Computed values

| Crystal | Space group | Case | measured | Method | Remark | Result |
|---|---|---|---|---|---|---|
| ZrPtAg | I4mm | - | - | PBEsol | - | lowest ω<sub>opt</sub>(Γ) (< 0 if imaginary) 117.0 cm-1 |
| ScZnAlO4 | R3m | - | - | r2SCAN | - | heat of formation -3.01 eV per atom |
| BeMg2Zn2Te5 | R3m | +2.4% uniaxial strain along [1-100], other dimensions held | - | PET-OMAD-S+D3(BJ) (machine-learned potential) | - | energy relative to the unstrained structure 3.738 meV/atom; uniaxial tensile stress (negative in compression) 1.746 GPa |
| Au<sub>2</sub>As | Immm | - | - | LDA | - | DOS within ~0.2 eV of E<sub>F</sub> 0.325 states/eV per atom; mean Fermi velocity ⟨v<sub>F</sub>⟩ 8.373 10⁵ m/s |
| CsLuRuH6 | F-43m | - | - | PBEsol | - | lowest ω<sub>opt</sub>(Γ) (< 0 if imaginary) -215.0 cm-1; average high-frequency dielectric constant 5.970; isotropically averaged refractive index n(λ → ∞) 2.443; Δn (n<sub>e</sub> − n<sub>o</sub>) 0.000 |
| GaGeAs | R-3m | - | - | r2SCAN | - | theoretical density 5.236 g cm⁻³; mean nearest-neighbour distance 2.451 Å; cell parameter a 4.004 Å; unit-cell edge length c 29.78 Å; mean As-site bond distance (CN = 4) 2.468 Å |
| Li2TlAsS4 | I-42m | - | - | LDA | - | atomic volume 20.8 A^3/atom |
| Ni<sub>2</sub>Sn<sub>3</sub> | P-3m1 | lattice fixed to that of Ni<sub>2</sub>In<sub>3</sub> | - | r2SCAN | without LO-TO splitting | maximum zone-center phonon frequency (no LO-TO splitting) 191 cm-1 |
| Sc<sub>6</sub>Co<sub>3</sub>In<sub>2</sub>Ga | Cmmm | - | - | r2SCAN | doubtful | Hill-averaged shear modulus G<sub>H</sub> 53.54 GPa; Hill Young's modulus E<sub>H</sub> 133.2 GPa; maximum zone-centre phonon frequency ω<sub>max</sub> of the modelled cell 268.1 cm-1; ΔH<sub>mix</sub> relative to Sc<sub>2</sub>CoIn (P4/mmm) and Sc<sub>2</sub>CoGa (P4/mmm) 12.35 meV/atom; Poisson's ratio (Hill) 0.244; longitudinal wave speed c<sub>L</sub> in a polycrystal 5.323 km s⁻¹ |
| HgTlBiSnBr<sub>4</sub> | Cm | - | - | r2SCAN | without LO-TO splitting | maximum zone-center phonon frequency (no LO-TO splitting) 153 cm-1 |
| FeCo2Mg4 | I4/mmm | on the lattice of FeCo2Al4 | - | r2SCAN | doubtful | lowest ω<sub>opt</sub>(Γ) (< 0 if imaginary) -96.41 cm-1 |
| T′-La<sub>2</sub>CuO<sub>4</sub> | - | (110) plane strained biaxially by +3%, remaining dimensions unchanged | - | AM05 | - | computed VBM–CBM gap 0.00 eV |
| In<sub>2</sub>TeSe | R3m | - | - | MACE-MPA-0+D3(BJ) (machine-learned potential) | - | heat of formation -0.37 eV per atom |
| K2CdGeSe4 | I-4 | - | - | LDA | - | atomic volume 28.5 A^3/atom |
| TaMoN2 | Pmn21 | - | - | PET-MAD-S 1.6 (machine-learned potential) | - | lowest ω<sub>opt</sub>(Γ) (< 0 if imaginary) 95.42 cm-1 |
| Sr2SiO4 | I4/mmm | on the lattice of Ca2SiO4 | unstrained Sr2SiO4 (P21/c): refractive index 1.756 (at 589 nm, greatest principal value, immersion) | HSE06+BSE | - | refractive index at 589 nm including excitonic effects 2.000 |